Computed values

SevenNet-l3i5 (machine-learned potential) gives rhombohedral NaNbO3 (space group R3m) a cell volume per atom of 13.1 Å³/atom. As measured, NaNbO3 (Pbcm) has a volume of 11.92 Å³/atom (diffraction).
r2SCAN meta-GGA gives orthorhombic Ba4SbCl5 (space group Immm) a cell volume per atom of 38.3 Å³/atom.
HSE12s gives hexagonal MoP2 (space group P-6m2) a cell volume per atom of 15.9 Å³/atom.
rSCAN gives trigonal Co2AlGa2 (space group P-3m1) a cell volume per atom of 13.4 Å³/atom.
r2SCAN meta-GGA predicts that tetragonal Ir5Co (space group P4/mmm) has a cell volume per atom of 13.7 Å³/atom.
PET-OMat-S (machine-learned potential) gives Cu3Ni (space group R-3m) a cell volume per atom of 11.5 Å³/atom.
PET-MAD-S 1.6 (machine-learned potential) gives monoclinic ordered In0.25Al0.75 (space group C2/m) a cell volume per atom of 18.3 Å³/atom.
mBEEF predicts that trigonal CMn2 (space group P-3m1) has a cell volume per atom of 10.5 Å³/atom.
PET-OMat-S (machine-learned potential) gives tetragonal Be2Cd3Te5 (space group I-4m2) a cell volume per atom of 30.4 Å³/atom.
PET-MAD-S 1.6 (machine-learned potential) gives tetragonal ordered In0.25Ga0.75Sb (space group P-4m2) a cell volume per atom of 30.4 Å³/atom.
HISS+SOC gives tetragonal Al4PAsSb2 (space group P-4m2) a cell volume per atom of 25.0 Å³/atom.
r2SCAN meta-GGA gives tetragonal Y3Ru2In (space group P4/mmm) (under biaxial strain of +1% in the (110) plane) a cell volume per atom of 22.2 Å³/atom.